- HfTe$_{5}$ (hafnium pentatelluride) [Cmcm], scheme: MBD-FI, parts: layers: HSE06+TS (on r2SCAN+rVV10's structures) exfoliation energy in HSE06+TS 18.3 meV/Å²
- Al4C2SeS [I-4], Cr on Al's site: r2SCAN, against HSE06's band edges defect's donor level, below the conduction-band bottom 0.82 eV, defect's acceptor level, above the valence-band top 2.26 eV, defect's deepest level, from the nearer band edge 0.82 eV, peak of the defect's emission 1.06 eV, defect's classical barrier to capture 0.71 eV
- Sc$_{2}$IrAg (110) surface [Fm$\bar{3}$m]: r2SCAN+rVV10 surface energy 1.62 J/m²
- TlSnTe$_{2}$ (0001) surface [P$\bar{3}$m1]: r2SCAN+rVV10 work function 3.84 eV
- Rb$_{2}$ZrBr$_{6}$ [Fm$\bar{3}$m]: r2SCAN+rVV10 elongation of the equilibrium shape 1, flatness of the equilibrium shape 1, mean surface energy of the equilibrium shape 0.15 J/m², formation energy of a 5 nm particle -1.819 eV per atom, share of the equilibrium shape on {001} 0.0 %
- Ge$_{5}$Te$_{7}$ [C2/m]: r2SCAN+rVV10 volume 28.6 Å³ per atom
- BaV$_{4}$O$_{9}$ (100) surface [P2/c]: r2SCAN+U adsorption energy of H on an anion -0.58 eV
- Hf$_{2}$CP (10$\bar{1}$0) surface [P6$_{3}$/mmc]: RPBE adsorption energy of H by RPBE -0.077 eV
- Y$_{2}$CdS$_{4}$ thiospinel (100) surface, atoms: as cut, against: water: HSE06, as a correction to r2SCAN+rVV10 ionisation energy by HSE06 5.17 eV, electron affinity by HSE06 3.07 eV
- CsTl3Bi2 [C2/m]: r2SCAN+rVV10 formation energy -0.20 eV per atom
- Bi$_{7}$FeGa$_{16}$S$_{32}$ [I4]: DFT-r2SCAN formation energy -0.69 eV per atom
- KNaNdTaO5 [P4/nmm]: DFT-r2SCAN depth of the self-trapped hole's level 2.61 eV, hole self-trapping energy 0.81 eV
- Hf$_{2}$Ta$_{3}$B$_{6}$ [Cmmm]: DFT-r2SCAN shear modulus 211 GPa, Young's modulus 499 GPa
- Mg3ZnTe4 [P-43m], (110) surface: band alignment in G0W0 (on r2SCAN's bands) ionisation energy by G0W0 at the most stable face 6.98 eV, electron affinity by G0W0 3.50 eV
- NiGa$_{2}$Se$_{4}$ [P$\bar{3}$m1]: r2SCAN+rVV10 shear modulus 23 GPa, Young's modulus 59 GPa
- CsTmCdTe$_{3}$ [Cmcm]: r2SCAN+rVV10 volume 36.4 Å³ per atom; vs expt.: volume 36.54 Å³/atom (293 K, diffraction)